Calculated properties

monoclinic La2Zr2O7 (space group C2/m)
functional: GW (G0W0 from PBEsol)
theoretical smallest direct gap: 5.681 eV

monoclinic K2TeBr4I2 (space group C2/m), -3% biaxial strain in the (010) plane, other dimensions held
functional: HSEsol
theoretical smallest direct gap: 2.643 eV

wurtzite AlAs, +2% uniaxial strain along [0001], other dimensions held
functional: rSCAN
theoretical smallest direct gap: 2.296 eV
measured: unstrained AlAs (F-43m): smallest direct gap 3.0 eV (298 K)

half-Heusler ZrNiSn (space group F-43m)
functional: GW (G0W0 from PBE)
theoretical smallest direct gap: 1.623 eV
measured: smallest direct gap 1.0 eV (half-Heusler, single crystal, optical reflectivity with Kramers-Kronig analysis)

rhombohedral Rb2ZrI3Br3 (space group R-3m)
functional: TASK
theoretical smallest direct gap: 2.903 eV

monoclinic HgBe4SeTe4 (space group Cm), at 4.5 GPa
functional: B1WC
theoretical smallest direct gap: 1.609 eV

monoclinic Ba2UP2O10 (space group C2/m), +1.5% biaxial strain in the (100) plane
functional: DFT (r2SCAN)
theoretical smallest direct gap: 2.510 eV

SiGeS4 (space group I-4), -3% biaxial strain in the (100) plane
functional: HSE12s
theoretical smallest direct gap: 3.957 eV

Sb2Se2Te (space group R-3m), -2% uniaxial strain along [0001]
functional: B3LYP+SOC
theoretical smallest direct gap: 0.855 eV

chalcopyrite AgAlSe2
functional: DFT (r2SCAN)
theoretical smallest direct gap: 1.777 eV
measured: band gap 2.55 eV (chalcopyrite)

KAuCdS2 (space group P2/c), on the lattice of KAuCdSe2
functional: hybrid DFT (HSE06)
theoretical smallest direct gap: 3.298 eV

monoclinic Na4Y2ScInS8 (space group C2/m), +3% biaxial strain in the (100) plane
functional: WC
theoretical smallest direct gap: 1.047 eV

beta-Zn2V2O7 (space group C2/m), -3% biaxial strain in the (001) plane
functional: hybrid DFT (HSE06)
theoretical smallest direct gap: 4.032 eV
hole mass (harmonic mean over directions): 2.118 m_e

trigonal AgScSe2 (space group P3m1)
functional: MGGAC
theoretical smallest direct gap: 2.254 eV

KAgPtF6 (space group P312), +2% biaxial strain in the (0001) plane
functional: B3LYP
theoretical smallest direct gap: 4.523 eV
median energy of the optical transitions: 10.55 eV

tetragonal HgI (space group I4/mmm), at 0.5 GPa
functional: DFT (LDA)
theoretical smallest direct gap: 1.915 eV

Cs2NaSbClF5 (space group I4mm), on the lattice of Cs2NaFeClF5
functional: DFT (r2SCAN)
theoretical smallest direct gap: 4.579 eV

theta-Al2O3 (space group C2/m), +3.6% uniaxial strain along [100]
functional: M06
theoretical smallest direct gap: 7.661 eV
measured: unstrained Al2O3 (α, R-3c): band gap 8.8 eV (direct)

Pb2ZnGe2O7 (space group P-421m), on the lattice of Ca2ZnGe2O7
functional: DFT (r2SCAN)
theoretical smallest direct gap: 2.504 eV

tetragonal KGaTe2 (space group I-42d), on the lattice of AgGaTe2
functional: MN15
theoretical smallest direct gap: 4.161 eV

brownmillerite Sr2In2O5 (space group Ima2), +1.6% biaxial strain in the (100) plane
functional: PBE0
theoretical smallest direct gap: 3.028 eV

rhombohedral Ag3GeF7 (space group R3m), -3% uniaxial strain along [11-20]
functional: GW (G0W0 from HSE06)
theoretical smallest direct gap: 4.023 eV

In2HfBr5I (space group I4mm)
functional: rev-vdW-DF2
theoretical smallest direct gap: 2.604 eV

monoclinic SbS2 (space group C2/m)
functional: rev-vdW-DF2
theoretical smallest direct gap: 0.822 eV